Computed values

Ag7Ge (Fm-3m), +1% biaxial strain in the (001) plane by PET-OMAD-S (machine-learned potential) => V/N 16.8 Å3/atom
Pb2TiBiSe6 (R-3), -3% biaxial strain in the (0001) plane by r²SCAN => V/N 27.8 Å3/atom
alpha-Zn2V2O7 (C2/c, No. 15) by PBEsol0 => V/N 13.0 Å3/atom; vs experimental value: Zn2V2O7 (C2/m): volume 12.71 Å³/atom (diffraction)
Ba6Au3Sb2As (C2/m, No. 12), C2/m site ordering by PET-OMat-S (machine-learned potential) => V/N 35.0 Å3/atom
CuInBr4 (C2/m) by r2SCAN+D3(BJ) => V/N 26.7 Å3/atom
4H-ZnS (P63mc) by PET-MAD-S 1.6 (machine-learned potential) => V/N 19.6 Å3/atom; vs experimental value: volume 19.81 Å³/atom (4-layer polytype, diffraction)
Mg3N2 (P-3m1, No. 164), +1.5% (11-20) biaxial strain by PBEsol => V/N 11.7 Å3/atom
ordered In1.5Ga0.5S2Te (Cm, No. 8) by PBEsol => V/N 28.4 Å3/atom
Ti4Mo3 (Cm, No. 8), -1% (010) biaxial strain by r²SCAN => V/N 16.0 Å3/atom
Al4NAsSb2 (P3m1, No. 156) by PBEsol => V/N 22.4 Å3/atom
Cs4NiO4 (C2/m, No. 12) by r²SCAN => V/N 23.5 Å3/atom
HfZr2GeO8 (I4/mmm, No. 139) by PBEsol => V/N 10.4 Å3/atom
MnGa2Al6 (P-62c) by r²SCAN => V/N 15.2 Å3/atom
WNi7 (I4/mmm) by PET-OMat-S (machine-learned potential) => V/N 11.4 Å3/atom
Zr2FeCoNi2GaAl (Pmm2, No. 25) by SevenNet-0 (machine-learned potential) => V/N 14.1 Å3/atom
RbTiBr3 (P63/mmc, No. 194) by PBEsol => V/N 28.7 Å3/atom